With optB88-vdW, we obtain for Pd3Sb4 (C2/m) (pressurized to 7.5 GPa) an electronic density of states near the Fermi level (within about 0.2 eV) of 0.414 states/eV per atom.
Calculations on CuPtNiGa (P4/nmm) with HISS yield an electronic density of states near the Fermi level (within about 0.2 eV) of 0.215 states/eV per atom.
With rVV10, we obtain for 2H-tantalum(IV) sulfide (biaxially strained by +0.5% in the (0001) plane) an electronic density of states near the Fermi level (within about 0.2 eV) of 0.844 states/eV per atom, a strain energy per atom of 0.850 meV/atom and a mean in-plane stress (negative in compression) of 1.231 GPa.
Calculations on HfTa2S2Se4 (P3m1) (+4.5% biaxial strain in the (0001) plane, other dimensions held) with r2SCAN+D3(BJ) yield an electronic density of states near the Fermi level (within about 0.2 eV) of 0.644 states/eV per atom, a strain energy per atom of 57.31 meV/atom and a mean in-plane stress (negative in compression) of 8.317 GPa.
With DFT-PBEsol, we obtain for Hf2Co2Ag (P4/mbm) an electronic density of states near the Fermi level (within about 0.2 eV) of 0.836 states/eV per atom, a G_H of 58.00 GPa, a Hill Young's modulus E_H of 155.5 GPa, an elastic constant C11 of 224.5 GPa, an elastic constant C12 of 121.2 GPa and an elastic constant C13 of 141.0 GPa.
Calculations on ZrHg2Sb (I-4m2) (biaxially strained by -2.4% in the (001) plane, cell otherwise fixed) with DFT (LDA) yield an electronic density of states near the Fermi level (within about 0.2 eV) of 0.446 states/eV per atom, an average electron speed at the Fermi level of 4.795 10⁵ m/s, a strain energy per atom of 20.05 meV/atom and a mean in-plane stress (negative in compression) of -6.874 GPa.
Calculations on Zn5Al2 (I4/mmm) (pressurized to 2.5 GPa) with DFT (LDA) yield an electronic density of states near the Fermi level (within about 0.2 eV) of 0.263 states/eV per atom.
Calculations on RhCo6Pt (P4/mmm) with DFT-PBEsol yield an electronic density of states near the Fermi level (within about 0.2 eV) of 1.291 states/eV per atom, a spin polarization near the Fermi level of -50.68 % and a largest local magnetic moment (spin contribution) of 1.779 μ_B.
Experimentally, unstrained Ni (Fm-3m) has an ordered moment of 0.62 μB (for Ni, neutron scattering). Calculations on hexagonal close-packed nickel (+1.5% shear deformation between [0001] and [1-100]) with rMS-RPBEl yield an electronic density of states near the Fermi level (within about 0.2 eV) of 1.202 states/eV per atom, an average electron speed at the Fermi level of 3.304 10⁵ m/s, a spin polarization near the Fermi level of -73.22 %, a largest local magnetic moment (spin contribution) of 0.714 μ_B, a strain energy per atom of 0.541 meV/atom and a shear component of the stress tensor of 1.093 GPa.
Calculations on Ru3Ge (Pm-3m) with rVV10 yield an electronic density of states near the Fermi level (within about 0.2 eV) of 1.599 states/eV per atom, an average electron speed at the Fermi level of 2.424 10⁵ m/s, a spin polarization near the Fermi level of -5.05 % and a largest local magnetic moment (spin contribution) of 0.561 μ_B.
With HISS, we obtain for Ti2In3 (P4/m) an electronic density of states near the Fermi level (within about 0.2 eV) of 0.367 states/eV per atom.
With HSE06+D3(BJ), we obtain for Hf2ReS3Se3 (Cm) an electronic density of states near the Fermi level (within about 0.2 eV) of 0.108 states/eV per atom.